Computed values

When cubic MoMnCo21B6 (F-43m) is calculated with DFT-r2SCAN, the total magnetic moment per atom is 1.04 μB per atom.
When Ir2O2(BO3) (C2/c) is calculated with DFT-PBEsol, the cell volume per atom is 9.6 A^3/atom.
When TiFeCo2 (Fm-3m) (double counting: fixed, kelvin: 600) is calculated with PBEsol+DMFT at 600 K with a fixed double counting, the relative DMFT spectral weight of the magnetic ions at the poorer gap edge (taken as 0 for no gap or a gap set by a wide band) is 0.0 %.
We ran DFT-PBE on orthorhombic Rb2MnS2 (Ibam) and found that its cell volume per atom is 29.6 A^3/atom. Experimentally, Rb2MnS2 (Ibam) has a volume of 29.44 Å³/atom (diffraction).
We ran DFT-HSE06 on CaMnO3 (Pnma) and found that its HSE06 band gap reduction on ferromagnetic spin alignment is 0.75 eV and its FM-state bandgap (HSE06) is 1.80 eV.
When tetragonal V4Se8SI4 (P4/nmm) is calculated with r2SCAN+rVV10, the E_f is -0.67 eV per atom.
When NdZn2 (Imma) is calculated with DFT-PBEsol, the mass per unit volume is 7.50 g/cm³ and the DOS(E_F) is 0.80 per eV per atom.
We ran DFT-r2SCAN on LiVRh2 (Fm-3m) and found that its cell volume per atom is 12.6 A^3/atom.
We ran r2SCAN+rVV10 on cubic CaAg3PS (F-43m) and found that its E_f is -0.56 eV per atom.
We ran DFT-HSE06 on tetragonal Li2SiF6 (P42/mnm) and found that its E_f is -3.27 eV per atom. As measured, Li2SiF6 (P321) has a formation enthalpy of -704.4 kcal/mol (298 K).
When hexagonal ScRuP (P-62m) is calculated with DFT-r2SCAN, the theoretical band gap E_g is 0.00 eV.
When monoclinic Li2FeSiO4 (Pc) is calculated with r2SCAN+U, the total magnetic moment per atom is 0.00 μB per atom.
When orthorhombic (NH4)2B4O7 (Fdd2) is calculated with DFT-HSE06, the theoretical band gap E_g is 6.30 eV.
We ran DFT-r2SCAN on AuMo2S4Br (Pmm2) and found that its cell volume per atom is 22.2 A^3/atom.
When monoclinic CuMn4O8 (Cm) is calculated with DFT-r2SCAN, the largest atom-resolved magnetic moment is 3.77 μ_B, the spontaneous magnetization is 0.00 T and the min(E_non-FM) − E_FM is -15 meV per magnetic atom.
When rhombohedral Y2Rh3Ir3B (R3m) is calculated with DFT-r2SCAN, the E_f is -0.74 eV per atom.
We ran DFT-r2SCAN on tetragonal YFe2Si2 (I4/mmm) and found that its largest atom-resolved magnetic moment is 2.60 μ_B, its spontaneous magnetization is 0.75 T, its unsigned degree of spin polarisation at E_F is 13 % and its min(E_non-FM) − E_FM is 37 meV per magnetic atom.
We ran DFT-r2SCAN on cubic NaIn2GaF6 (Fm-3m) and found that its shear modulus is 10.9 GPa and its E is 31 GPa.
When InS (R-3m) is calculated with DFT-HSE06, the theoretical band gap E_g is 0.70 eV. Measurements on InS (orthorhombic, Pnnm) find a band gap of 2.11 eV (single crystal, 10 K, optical absorption).
We ran DFT-r2SCAN on hexagonal Ca2LaCu6 (P6/mmm) and found that its E_f is -0.10 eV per atom.
When GdCu2Sn2 (P4/nmm) is calculated with DFT-r2SCAN, the total magnetic moment per atom is 0.00 μB per atom.
We ran DFT-r2SCAN on orthorhombic As2P2Te (P212121) (remark: the crystal is unstable) and found that its energy released on O2 uptake is 6.01 eV per molecule.
When orthorhombic Ac2Ti3O9 (Cmmm) is calculated with DFT-r2SCAN, the mass per unit volume is 6.80 g/cm³, the energy relative to the most stable decomposition products is 24 meV atom⁻¹ and the cohesive energy (E_coh) is 6.89 eV per atom.
When Zr3V2GaAl3 (P63/mcm) is calculated with DFT-r2SCAN, the largest atom-resolved magnetic moment is 1.91 μ_B, the spontaneous magnetization is 0.00 T, the unsigned degree of spin polarisation at E_F is 0.0 % and the min(E_non-FM) − E_FM is -92 meV per magnetic atom.
We ran DFT-r2SCAN on ScMnB4 (P6/mmm) and found that its cell volume per atom is 8.8 A^3/atom.
We ran r2SCAN+rVV10 on HgB3O5 (P-1) and found that its total magnetic moment per atom is 0.00 μB per atom.
We ran DFT-r2SCAN on Mn2FeAs (Cmcm) and found that its largest atom-resolved magnetic moment is 3.83 μ_B, its spontaneous magnetization is 0.00 T, its unsigned degree of spin polarisation at E_F is 0.0 % and its min(E_non-FM) − E_FM is -97.5 meV per magnetic atom.
We ran DFT-PBE on monoclinic NaSbSe2 (C2/c) and found that its theoretical E_g (direct) is 0.66 eV. In the lab, NaSbSe2 (Fm-3m) shows a band gap of 1.3 eV (298 K, approximate).
When tetragonal ZnMn2Se4 (I-4) is calculated with DFT-r2SCAN, the total magnetic moment per atom is 1.14 μB per atom.
We ran DFT-r2SCAN on wolframite-type MnMoO4 and found that its E_f is -2.16 eV per atom. When MnMoO4 (C2/m) is measured, the formation enthalpy is -284.8 kcal/mol, or -2.058 eV/atom (298 K, solution calorimetry).
When tetragonal YNi4Si2 (P42/mnm) is calculated with DFT-r2SCAN, the mass per unit volume is 6.81 g/cm³, the energy relative to the most stable decomposition products is 48 meV atom⁻¹, the cohesive energy (E_coh) is 5.23 eV per atom and the DOS(E_F) is 0.78 per eV per atom.
When monoclinic MnPd2F6 (P21/c) is calculated with r2SCAN+U, the E_f is -1.93 eV per atom.